First-principles data

gallium monosulfide (space group R3m) by HSE06@PBE → calculated band gap 2.21 eV; vs measured: GaS (3-layer polytype, R3m): band gap = 2.53 eV (nanostructure, optical)
rock-salt caesium chloride, uniaxially strained by +0.5% along [111] by GW (G0W0 from PBE) → calculated band gap 7.58 eV; vs measured: unstrained CsCl (Pm-3m): band gap = 8.3 eV